Simulation summary

ScPdCu₃Ni [R3m, No. 160], (0001) plane strained biaxially by +1% | GGA-PBEsol | mean atomic volume: 13.2 A^3/atom
WGe₂ [I4/mmm, No. 139] | GGA-PBEsol | mean atomic volume: 14.9 A^3/atom
K2Zn2STeSe [Cm] | MACE-MPA-0 (machine-learned potential) | mean atomic volume: 29.1 A^3/atom
Cr₂Mn₃Al [P4/mmm, No. 123], (100) plane strained biaxially by +1.5% | TM | mean atomic volume: 11.4 A^3/atom
CuAg [P21/m] | r2SCAN meta-GGA | mean atomic volume: 14.4 A^3/atom
PbTi₄O₉ [C2, No. 5] | r2SCAN meta-GGA | mean atomic volume: 13.7 A^3/atom
MoCo4Al5 [P4/mmm], +2.4% biaxial strain in the (001) plane | optPBE-vdW | mean atomic volume: 12.7 A^3/atom
Li₂MgSiS₄ [I4̄, No. 82], (001) plane strained biaxially by -2% | HSE06 hybrid DFT | mean atomic volume: 19.9 A^3/atom
ordered MgPt₂Al₀.₅Ga₁.₅ [Pmm2, No. 25] | r2SCAN meta-GGA | mean atomic volume: 16.7 A^3/atom
Co3Ni [R-3m], +3% biaxial strain in the (0001) plane | MACE-MPA-0 (machine-learned potential) | mean atomic volume: 11.4 A^3/atom
antiperovskite Sc₃InN | r2SCAN meta-GGA | mean atomic volume: 17.8 A^3/atom; vs lab value: volume = 17.60 Å³/atom (diffraction)
CuS₂C₂O₆F₆ [P1̄, No. 2] | r2SCAN+D3(BJ) | mean atomic volume: 12.2 A^3/atom; vs lab value: volume = 13.02 Å³/atom (diffraction)
ZrIrSb [P6̄2m, No. 189] | HSE06 hybrid DFT | mean atomic volume: 19.3 A^3/atom
GeSn6C [R3m] | GGA-PBEsol | mean atomic volume: 29.0 A^3/atom
NaMg₅ [P6/mmm, No. 191] | BLYP | mean atomic volume: 27.5 A^3/atom
Al₃AsS₃ [Cm, No. 8] | MACE-MPA-0 (machine-learned potential) | mean atomic volume: 22.7 A^3/atom
C₆H₁₀Br₂HgN₂S₄ [P1̄, No. 2], under 3 GPa pressure | HSE06+D3 | mean atomic volume: 12.2 A^3/atom; vs lab value: C6H10Br2HgN2S4 (P-1) at ambient pressure: volume = 14.02 Å³/atom (293 K, diffraction)
C6H6N2O2 [Pna21], at 2 GPa | HSE06+D3 | mean atomic volume: 8.3 A^3/atom; vs lab value: C6H6N2O2 (Pna21) at ambient pressure: volume = 9.22 Å³/atom (100 K, diffraction)
W₃CrO₁₂ [Cm, No. 8], under 20 GPa pressure | GGA-PBEsol | mean atomic volume: 12.3 A^3/atom
Mg₃CdN₂O [P4/mmm, No. 123] | HSE06 hybrid DFT | mean atomic volume: 11.8 A^3/atom
Mo4AlRuN2 [P-6m2] | r2SCAN meta-GGA | mean atomic volume: 12.6 A^3/atom
Pb2Hg3SnS6 [P3m1] | HSE06 hybrid DFT | mean atomic volume: 23.2 A^3/atom
C₆H₈N₂O₂ [P2₁/c, No. 14], (010) plane strained biaxially by -2% | r2SCAN+D3(BJ) | mean atomic volume: 8.1 A^3/atom; vs lab value: unstrained C6H8N2O2 (P21/c): volume = 9.31 Å³/atom (293 K, diffraction)
ordered Mg₀.₂Cd₀.₈O [I4/m, No. 87] | MACE-MPA-0 (machine-learned potential) | mean atomic volume: 12.9 A^3/atom
Cs₂MgCoAg₂S₄ [C222, No. 21] | r2SCAN meta-GGA | mean atomic volume: 26.7 A^3/atom
Co₂C [Pbcn, No. 60] | DFT-LDA | mean atomic volume: 8.6 A^3/atom; vs lab value: Co2C (Pnnm): volume = 9.38 Å³/atom (diffraction)
Ge [R3̄m, No. 166] | GFN1-xTB (tight binding) | mean atomic volume: 19.8 A^3/atom; vs lab value: Ge (Fd-3m): volume = 22.64 Å³/atom (298 K, diffraction)
PtSSe [R3m], R3m order with 12% unlike pairs | rev-vdW-DF2 | mean atomic volume: 20.5 A^3/atom
RuGe4 [P3121] | r2SCAN meta-GGA | mean atomic volume: 17.4 A^3/atom
C₄S₆ [P2₁/c, No. 14], under 1.5 GPa pressure | r2SCAN+D3(BJ) | mean atomic volume: 17.1 A^3/atom
Mo2Ru7Co [P3m1] | GGA-PBEsol | mean atomic volume: 13.4 A^3/atom
ordered Sn₀.₅Si₃.₅C [Cm, No. 8], (001) plane strained biaxially by +1.6% | GGA-PBEsol | mean atomic volume: 17.2 A^3/atom